Computed values

Calculations on tetragonal B₂AsSb in P4̄m2 with PBE+D4 yield a formation energy from the elements of 0.24 eV per atom.
With PET-OMat-S (machine-learned potential), we obtain for scandium aluminate perovskite in Pnma (+0.75% equibiaxial strain in (010)) a volume of 9.6 Å3/atom. In experiments on unstrained ScAlO3 (Pnma), the volume is 9.30 Å³/atom (293 K, diffraction).
Calculations on tetragonal tungsten triselenide in P4̄2₁m with PBE yield a formation energy from the elements of -0.02 eV per atom.
With PET-OMat-S (machine-learned potential), we obtain for monoclinic TaNb₃As₂P₂ in Cm (+2% biaxial strain parallel to (001), zero out-of-plane strain) a strain energy per atom of 16.05 meV atom⁻¹ and a mean in-plane stress σ∥ (positive = tensile) of 7.177 GPa.
Calculations on hexagonal barium titanium iridium silicide (BaTiIr₆Si₄) in P6/mmm with PBEsol yield a volume of 16.2 Å3/atom.
With GW (G0W0 from PBE), we obtain for orthorhombic perovskite rubidium niobate (-3% equibiaxial strain in (001)) a calculated min. direct gap of 4.414 eV.
Calculations on tetragonal Na₂SbNbO₆ in P4/mmm with MACE-MPA-0 (machine-learned potential) yield a formation energy from the elements of -2.11 eV per atom.
With RPBE, we obtain for tetragonal lead ruthenium hafnium oxide (Pb₂RuHfO₆) in I4/m an electronic density of states near the Fermi level (within about 0.2 eV) of 0.292 states/eV per atom, a spin polarization near EF of -91.21 % and a max. atomic spin moment ms of 1.327 μB.